Task: estimate the hybrid DFT (HSE06) result for corundum-type indium(III) oxide in R-3c.
Answer: calculated bandgap 2.7 eV
Experiment gives it a band gap of 3.0 eV (corundum type, approximate).

Task: estimate the hybrid DFT (HSE06) result for C10H12F6NO2P in P-1.
Answer: calculated bandgap 3.0 eV

Q: What does hybrid DFT (HSE06) give for Tl2TiI2Cl4 in I4/mmm?
A: The calculated bandgap is 1.9 eV.

Task: estimate the hybrid DFT (HSE06) result for KAcTeSe in R3m.
Answer: calculated bandgap 2.7 eV

Task: estimate the hybrid DFT (HSE06) result for Rb2Co2PdS4 in C2/m.
Answer: calculated bandgap 2.0 eV

Q: What does hybrid DFT (HSE06) give for KIn2UCl8 in P2/m?
A: The calculated bandgap is 1.1 eV.

Q: What does hybrid DFT (HSE06) give for Tl2U2SnSe6 in C2/m?
A: The calculated bandgap is 1.8 eV.

Task: estimate the DFT (r2SCAN) result for B2 rubidium hydride.
Answer: calculated bandgap 2.9 eV
In the lab, RbH (Fm-3m) shows an optical gap of 4.91 eV (at an unstated temperature, by optical transmission).

Task: estimate the hybrid DFT (HSE06) result for TlAg2MnCl6 in P1.
Answer: calculated bandgap 0.0 eV

Q: What does hybrid DFT (HSE06) give for C12H10Na2O6P2 in C2/c?
A: The calculated bandgap is 4.0 eV.

Q: What does r2SCAN+U give for K2Co(SeO3)2 in C2/m?
A: The calculated bandgap is 3.8 eV.

Task: estimate the hybrid DFT (HSE06) result for uranium diarsenide (UAs2) in Pnma.
Answer: calculated bandgap 0.0 eV
As measured, UAs2 (P4/nmm) has a band gap of 0 eV (a metal, no gap).

Q: What does hybrid DFT (HSE06) give for Zr2(PO4)3 in Pbcn?
A: The calculated bandgap is 0.0 eV.

Q: What does hybrid DFT (HSE06) give for Ba4SiP4 in P-43n?
A: The calculated bandgap is 1.8 eV.

Task: estimate the hybrid DFT (HSE06) result for C17H19ClN2O3 in C2.
Answer: calculated bandgap 3.8 eV

Q: What does hybrid DFT (HSE06) give for Rb2AuO2 in I4/mmm?
A: The calculated bandgap is 1.6 eV.

Q: What does hybrid DFT (HSE06) give for BaAl2Ge2 in Pnma?
A: The calculated bandgap is 0.0 eV.

Q: What does hybrid DFT (HSE06) give for Pb2MnBr6 in C2/m?
A: The calculated bandgap is 3.7 eV.

Q: What does GW (G₀W₀@r2SCAN) give for ZnBe2Se3 in Cc?
A: The calculated bandgap is 4.2 eV.

Task: estimate the hybrid DFT (HSE06) result for Cu15Nb2V3S20 in P-42m.
Answer: calculated bandgap 2.1 eV

Task: estimate the GW (G₀W₀@r2SCAN) result for BaSr5O6 in C2/m.
Answer: calculated bandgap 5.2 eV

Q: What does hybrid DFT (HSE06) give for CuNiCoS4 in Imma?
A: The calculated bandgap is 0.0 eV.

Q: What does hybrid DFT (HSE06) give for BaGa2Si2O8 in P2_1/c?
A: The calculated bandgap is 6.1 eV.

Q: What does hybrid DFT (HSE06) give for Ag3MnSe4 in I-42m?
A: The calculated bandgap is 0.0 eV.